Computed values

Ca4SbCl5 in Immm | r2SCAN | heat of formation: -2.31 eV per atom
yuanjiangite (AuSn), uniaxially strained by +0.5% along [0001] | HSE06 | volume per atom: 23.1 A^3/atom; vs experiment: unstrained AuSn (P63/mmc): volume 22.35 Å³/atom (diffraction)
tetragonal rubidium lithium tungsten oxide (RbLiWO4) in I-4 | LDA | modulus of rigidity (Hill average): 11.80 GPa | VRH Young's modulus: 31.64 GPa | stiffness matrix element C11: 65.40 GPa | stiffness matrix element C12: 19.74 GPa | stiffness matrix element C13: 16.94 GPa
RbMgH2Cl in P4/mmm | PET-MAD-S 1.6 (machine-learned potential) | volume per atom: 18.7 A^3/atom
tetragonal tantalum rhodium silicide (Ta2RhSi2) in P4/mbm | r²SCAN+D3(BJ)-ATM | heat of formation: -0.66 eV per atom
hexagonal Ag-In compound AgIn in P63/mmc | HSE06 | calculated E_gap: 0.00 eV
tetragonal Mg-Zr-Sn compound MgZr2Sn in P4/mmm | PBEsol | stiffness matrix element C13: 75.39 GPa | stiffness matrix element C33: 132.2 GPa | stiffness matrix element C44: 80.03 GPa | isotropically averaged Drude plasma energy: 4.760 eV | in-plane Drude plasma frequency: 4.975 eV | Drude plasma frequency for light polarized along c: 4.296 eV
hexagonal titanium aluminum oxide (Ti2AlO) in P63/mmc | LDA (remark: doubtful: it includes the strain energy of another functional's geometry) | heat of formation: -1.80 eV per atom
monoclinic W3MoSO7 in Pm | r²SCAN+D3(BJ) | volume per atom: 12.4 A^3/atom
rhombohedral GaSiS in R-3m | r²SCAN+rVV10 | volume per atom: 21.3 A^3/atom
M-fergusonite LuNbO4, uniaxially strained by +2.4% along [100] | PBEsol | strain energy E_s: 2.336 meV/atom | uniaxial stress (+ tensile, − compressive): 2.301 GPa
Sr2RuAlO6 in Fm-3m | r2SCAN (remark: not the ground state) | lowest Γ-point phonon frequency excluding acoustic modes (imaginary reported as negative): 14.41 1/cm
c-Zr3N4 in I-43d | r2SCAN | lattice parameter a: 6.776 Å | density: 7.039 g/cc | average nearest-neighbour interatomic distance: 2.215 Å; vs experiment: a = 6.74 Å (cubic (c-Zr3N4)), density 7.15 g/cm³ (cubic (c-Zr3N4))
rhombohedral strontium scandium hafnium oxide (SrSc2HfO6) in R3 | r2SCAN | heat of formation: -3.68 eV per atom
Zr2RuSi2 in P4/mbm | PET-OMat-S (machine-learned potential) | compression modulus: 166 GPa
rhombohedral Nb-Ga-Al compound Nb2GaAl3 in R-3m | PET-MAD-S 1.6 (machine-learned potential) (remark: without LO-TO splitting) | highest optical phonon frequency at Γ: 555 1/cm